Computed values

With PBE, we obtain for rock salt GaN ([111] axis strained uniaxially by +1.6%) (remark: doubtful: the gap is so narrow that the bands may be inverted) a conduction-band effective mass of 0.22 m_e. Experiment gives unstrained GaN (wurtzite, P63mc) an electron mass of 0.2 m_e.

With PBEsol, we obtain for Li4AsH (I41/a) (-2.25% uniaxial strain along [001]) a conduction-band effective mass of 0.31 m_e.

With PBE, we obtain for WO3 (Cmcm) (+3.6% uniaxial strain along [001], other dimensions held) a conduction-band effective mass of 0.34 m_e. In experiments on unstrained WO3 (P21/c), the electron mass is 0.9 m_e (298 K, approximate value).

Calculations on SrSe (#225) (+2.4% shear, axes [001] and [110]) with r2SCAN (remark: doubtful) yield a conduction-band effective mass of 0.39 m_e.

With optB88-vdW, we obtain for TiPbY2O6 (#155) a conduction-band effective mass of 2.32 m_e.

Calculations on Ga2AlIn3P3As3 (#159) with r2SCAN yield a conduction-band effective mass of 0.10 m_e.

Calculations on MoZn3N4 (#26) with PBEsol yield a conduction-band effective mass of 0.85 m_e.

With LDA, we obtain for AlInO3 (#155) a conduction-band effective mass of 0.26 m_e.

Calculations on InBiAu2O4 (#164) with r2SCAN yield a conduction-band effective mass of 0.47 m_e.

With GFN1-xTB (tight binding), we obtain for ZrSi2N4 (#6) (under uniaxial strain of -3.6% in the [010] direction, other dimensions fixed) a conduction-band effective mass of 3.62 m_e.

Calculations on PbRb2GeO4 (#5) (at the lattice parameters of Cs2PbGeO4) with LDA (remark: doubtful) yield a conduction-band effective mass of 1.73 m_e.

With PBEsol, we obtain for GaAlIn2O6 (#146) (under an applied pressure of 9 GPa) a conduction-band effective mass of 0.25 m_e.